Calculated properties

Compound	Symmetry	Case	Functional	Remark	Theoretical electronic band gap [eV]	measured
CuSn4	Ccce	+2% uniaxial deformation along [010]	HSE06	-	0.00	-
HfTiSe2Te2	Pm	+1.5% biaxial strain in (100), no Poisson relaxation	HISS	doubtful	0.29	-
YZnAsO	R-3m	-	HISS	-	1.70	YZnAsO (P4/nmm): band gap = 1.9 eV (optical)
AgAsO3	C2/m	-	HISS+SOC	-	3.00	-
Ag2NaInI4	P2/m	using the K2NaInI4 cell parameters	LDA	-	1.53	-
CaYC4	Cmmm	+1% uniaxial deformation along [001]	HSE06	-	0.00	-
TaNO	C2/m	-2.4% biaxial strain in the (100) plane	HSE06	-	3.42	unstrained TaNO (C2/m): band gap = 2.03 eV (powder, optical)
wurtzite ZnO	P6_3mc	+1% [1-100] uniaxial strain, lateral dimensions fixed	HISS	-	3.44	unstrained ZnO (wurtzite, P63mc): band gap = 3.37 eV
high-pressure clinoenstatite (MgSiO3)	-	-0.75% biaxial strain parallel to (001)	AM05	-	4.68	unstrained MgSiO3 (enstatite, Pbca): band gap = 8.8 eV (300 K, normal-incidence specular reflectance)
Sc6Al2O	Fm-3m	-	WC	-	0.00	-
1T-TaS2	-	-1.2% biaxial strain parallel to (0001)	GW (G₀W₀@PBEsol)	-	0.00	-
Li3ClI2	Imm2	+1.5% biaxial strain in (001), no Poisson relaxation	AM05	-	4.20	-
Sr2AgAuO4	C2/m	+0.5% biaxial strain parallel to (100)	HSE06	-	1.92	-
ZnSnF6	R-3	+3% biaxial strain parallel to (0001)	DD-RSH-CAM	-	10.78	-
La2InTe	P4/mmm	-	HSE06	-	0.00	-
NaCl-type LaO	-	+3% biaxial strain parallel to (001)	HSE06	-	0.00	unstrained LaO (NaCl type, Fm-3m): band gap = 0 eV (metallic, no gap)
TiPt2Se4Te2	P-3m1	-1% uniaxial strain along [11-20]	HSE06+D3(BJ)	-	0.00	-
ZrIrCuZn	I-4m2	using the ZrIrPtZn cell parameters	HSE06	-	0.00	-
FePdCu2	P4mm	-1% uniaxial deformation along [100]	PBEsol	-	0.00	-
SrSnO3	R-3c	-	PBEsol	-	1.92	SrSnO3 (Pnma): band gap = 4.1 eV
SbNbO4	Cmc2_1	-1.6% biaxial strain parallel to (001)	PBEsol	-	2.12	unstrained SbNbO4 (Pna21): band gap = 3.12 eV (powder)
Hf5Ta3V4	I4mm	-	HSEsol	-	0.00	-
famatinite Cu3SbS4	-	+2% [100] uniaxial strain, lateral dimensions fixed	r2SCAN+D3(BJ)+SOC	-	0.00	unstrained Cu3SbS4 (famatinite, I-42m): band gap = 0.74 eV (298 K)
W6MoSn	Pm-3	-	PBEsol	-	0.00	-
Nb2W2CN3	Pmm2	-	SOGGA	-	0.00	-
SiSe2	I-42d	-	DSH	-	3.65	SiSe2 (phase not stated): band gap = 2.4 eV
Na2HgSnS3Te	Cm	using the Ag2HgSnS3Te cell parameters	HSE06	-	1.76	-
C2ClNO	P-1	-	r2SCAN+D3(BJ)	-	3.67	-
SrGe2Cl6	C2/m	-	DD-RSH-CAM	-	4.81	-
CoAl2	Fm-3m	-	HISS	-	0.00	-
Be2Si2P3Sb	C2	-	r2SCAN+D3(BJ)	-	1.02	-
Ta3Sn	Pm-3n	-1.5% [111] uniaxial strain, lateral dimensions fixed	r2SCAN-L	-	0.00	unstrained Ta3Sn (A15, Pm-3n): band gap = 0 eV (a metal, no gap)